Calculated properties

## cubic perovskite barium tin oxide
PBEsol results
average volume per atom: 14 Å³/atom
measured: volume = 13.87 Å³/atom (diffraction)

## InGa3Se4 (space group P3m1)
PET-MAD-S 1.6+D3(BJ) (machine-learned potential) results
average volume per atom: 25 Å³/atom

## Y$_2$CoAl$_8$ (space group P4/mmm), under 10 GPa
CHGNet 0.3.0 (machine-learned potential) results
average volume per atom: 17 Å³/atom

## Al5BN6 (space group P3m1)
PET-MAD-S 1.6 (machine-learned potential) results
average volume per atom: 10 Å³/atom

## Janus SnSSe (space group P3m1), +1.2% biaxial strain in the (0001) plane
PBE+D3(BJ) results
average volume per atom: 24 Å³/atom

## yttrium oxyselenide (Y$_2$O$_2$Se) (space group P-3m1)
PET-OMat-S+D3(BJ) (machine-learned potential) results
average volume per atom: 17 Å³/atom

## Au$_2$AgSn (space group P-6m2)
LDA results
average volume per atom: 21 Å³/atom

## Sn4S3Se (space group R-3m), at 1.5 GPa
PBE results
average volume per atom: 25 Å³/atom

## MgCd$_3$O$_4$ (space group P3m1)
LDA results
average volume per atom: 15 Å³/atom

## tungsten triselenide (WSe$_3$) (space group P4/nmm)
PBE results
remark: doubtful: it relaxed to a cell whose proportions differ from the given one's by over 8%
average volume per atom: 38 Å³/atom

## scandium chromite (ScCrO$_3$) (space group P4mm), under 3 GPa
MACE-MPA-0 (machine-learned potential) results
average volume per atom: 12 Å³/atom

## CuPt-ordered InGaP$_2$, [0001] axis strained uniaxially by +1%
PET-OMat-S (machine-learned potential) results
average volume per atom: 24 Å³/atom